Computed values

Formula	Symmetry	Functional	Bulk modulus [GPa]	observed
Y2RhSi2	C2/m	DFT (r2SCAN)	110	-
GaNi3Mn	Amm2	DFT (r2SCAN)	177	-
Co3Zr2Si5	Ibam	DFT (r2SCAN)	187	-
ZrCa6O8	Fm-3m	DFT (r2SCAN)	108	-
CuKTe	P63/mmc	DFT (r2SCAN)	33	-
NaCeS2	R-3m	DFT (r2SCAN)	42	-
Ga4Li5	P-3m1	DFT (r2SCAN)	46	-
Al6TiHf	P4/mmm	DFT (r2SCAN)	115	-
Bi10Te3	R-3m	r2SCAN+rVV10	34	-
Bi4O7	P-1	r2SCAN+rVV10	91	bulk modulus 101 GPa (synchrotron powder XRD in a diamond anvil cell)
AgMgGaTe3	I-42d	r2SCAN+rVV10	45	-
Sc4GeTe3	Cmmm	r2SCAN+rVV10	71	-
AlGaZnSe4	I-4	DFT (r2SCAN)	45	-
InSi2Sb	I-42d	r2SCAN+rVV10	61	-
HfRb2F6	P-3m1	DFT (r2SCAN)	28	-
AlPt2	Pmma	DFT (r2SCAN)	228	-
Al3CoHf2	P63/mmc	DFT (r2SCAN)	137	-
CoMn(PO4)2	P21/m	r2SCAN+U	67	-
Ir16MgCa7O48	P-1	DFT (r2SCAN)	112	-
TiCeGe	I4/mmm	DFT (r2SCAN)	73	-
Al19Fe5Y3	Cmcm	DFT (r2SCAN)	94	-
TiCaSb2	R-3m	r2SCAN+rVV10	61	-
Zn5Cu2Rh	I4/mmm	r2SCAN+rVV10	149	-
Ag8Na3Rb	P3m1	DFT (r2SCAN)	46	-
AgCo6Y12	Im-3	DFT (r2SCAN)	49	-
Nb2Te2S	P21/m	DFT (r2SCAN)	65	-
Na5CsAs2	P3m1	r2SCAN+rVV10	17	-
Tb2BaO4	Pnma	DFT (r2SCAN)	124	-
CdAg2GeTeSe3	Cm	r2SCAN+rVV10	47	-
SnCu3	P63/mmc	DFT (r2SCAN)	124	SnCu3 (Pmmn): bulk modulus 113.8 GPa (ultrasonic pulse-echo)
MnGe2Se4	Cc	DFT (r2SCAN)	22	-
AuRh2Ce	P4/mmm	DFT (r2SCAN)	166	-